Task: estimate the PBE result for Mg2SnSiO6 (space group R3) (+3% biaxial strain in the (0001) plane).
Answer: average volume per atom 10.8 A^3/atom

Task: estimate the Stillinger-Weber (force field) result for zinc-blende HgSe (space group F-43m) (at 1 GPa).
Answer: average volume per atom 27.6 A^3/atom
Experiment gives HgSe (F-43m) at ambient pressure a volume of 28.15 Å³/atom (diffraction).

Task: estimate the PBEsol result for Li₂ScTa (space group Pmm2) (-0.75% uniaxial strain along [100]).
Answer: average volume per atom 18.6 A^3/atom

Task: estimate the PET-OMat-S (machine-learned potential) result for antiperovskite Co₄N.
Answer: average volume per atom 10.3 A^3/atom

Q: What does r2SCAN give for Au₂In (space group P6₃/mmc)?
A: The average volume per atom is 19.2 A^3/atom.

Task: estimate the PBEsol result for La₂Sc₂N₃F₃ (space group Pm).
Answer: average volume per atom 14.8 A^3/atom

Task: estimate the LDA result for TlCu4Se3 (space group P4/mmm) (-1% uniaxial strain along [001]).
Answer: average volume per atom 18.1 A^3/atom

Q: What does GFN1-xTB (tight binding) give for zinc-blende GaAs (space group F-43m)?
A: The average volume per atom is 24.1 A^3/atom.
Measurements on it find a volume of 22.59 Å³/atom (diffraction).

Task: estimate the PET-OMat-S (machine-learned potential) result for CuV2S4 (space group Fd-3m) (at 3 GPa).
Answer: average volume per atom 16.6 A^3/atom

Task: estimate the vdW-DF-C09 result for fcc Sb.
Answer: average volume per atom 27.1 A^3/atom
In experiments on it, the volume is 24.49 Å³/atom (diffraction).

Task: estimate the r2SCAN result for Rb₂PdAgF₆ (space group I4/mmm).
Answer: average volume per atom 16.4 A^3/atom

Task: estimate the PBEsol result for LaAg (space group Pm-3m).
Answer: average volume per atom 26.4 A^3/atom
In the lab, it shows a volume of 26.58 Å³/atom (diffraction).

Q: What does rigid-ion Morse (force field) give for MgZnO₂ (space group P-4m2) (+2.4% biaxial strain in the (001) plane)?
A: The average volume per atom is 11.9 A^3/atom.

Task: estimate the PBE result for LuNbO₄ (space group P-4m2).
Answer: average volume per atom 11.5 A^3/atom

Task: estimate the PBE result for Pb₂CGe (space group R3m).
Answer: average volume per atom 26.2 A^3/atom

Task: estimate the LDA result for B2 ZnRh.
Answer: average volume per atom 12.8 A^3/atom

Q: What does PET-OMat-S (machine-learned potential) give for lacunar spinel Mo₄GaSe₈ (+1% biaxial strain in the (111) plane)?
A: The average volume per atom is 21.2 A^3/atom.
Experimentally, unstrained Mo4GaSe8 (F-43m) has a volume of 20.17 Å³/atom (diffraction).

Task: estimate the PBE result for SiCO4 (space group C2).
Answer: average volume per atom 14.0 A^3/atom

Task: estimate the PBEsol result for maricite-type NaMnPO₄ (remark: not the ground state).
Answer: average volume per atom 11.8 A^3/atom
In experiments on it, the volume is 11.46 Å³/atom (diffraction).

Q: What does MACE-MPA-0 (machine-learned potential) give for AuPdPtSn (space group F-43m)?
A: The average volume per atom is 17.6 A^3/atom.

Q: What does PET-MAD-S 1.6 (machine-learned potential) give for SiC (space group P3m1)?
A: The average volume per atom is 10.7 A^3/atom.
As measured, SiC (R3m) has a volume of 10.35 Å³/atom (diffraction).

Task: estimate the PBE+D3 result for Al₅P₂As₃ (space group R3m).
Answer: average volume per atom 22.3 A^3/atom

Task: estimate the PBEsol result for NaInFe₄O₈ (space group F-43m) (remark: not the ground state).
Answer: average volume per atom 11.4 A^3/atom

Task: estimate the PBE result for Ta₂Nb₂CN₃ (space group P-6m2).
Answer: average volume per atom 11.1 A^3/atom